Calculated properties

Al2SnSi3O11 (space group P1) | r2SCAN+D3(BJ) (remark: without LO-TO splitting) | ω_max(Γ): 1119 cm-1
monteponite (CdO), biaxially strained by +1.6% in the (001) plane | HSE06 hybrid DFT (remark: without LO-TO splitting) | ω_max(Γ): 296 cm-1 [lab value: unstrained CdO (rocksalt, Fm-3m): highest zone-centre phonon = 262 cm⁻¹ (infrared measurements)]
SrOBr (space group C2/m), P = 3 GPa | PET-MAD-S 1.6+D3(BJ) (machine-learned potential) (remark: without LO-TO splitting) | ω_max(Γ): 859 cm-1
Ni-Cd compound NiCd (space group Pnma) | SevenNet-0 (machine-learned potential) (remark: without LO-TO splitting) | ω_max(Γ): 210 cm-1
Cu2HgTiSe4 (copper mercury titanium selenide) (space group I-42m) | r2SCAN meta-GGA (remark: without LO-TO splitting) | ω_max(Γ): 322 cm-1
CdPt5As (cadmium platinum arsenide) (space group P4/mmm) | HSE12 (remark: without LO-TO splitting) | ω_max(Γ): 236 cm-1
Na2SrCdCl6 (sodium strontium cadmium chloride) (space group Fm-3m) | MACE-MPA-0 (machine-learned potential) (remark: without LO-TO splitting) | ω_max(Γ): 285 cm-1
Li2HgBr2I2 (space group P1) | PET-OMat-S (machine-learned potential) (remark: without LO-TO splitting) | ω_max(Γ): 326 cm-1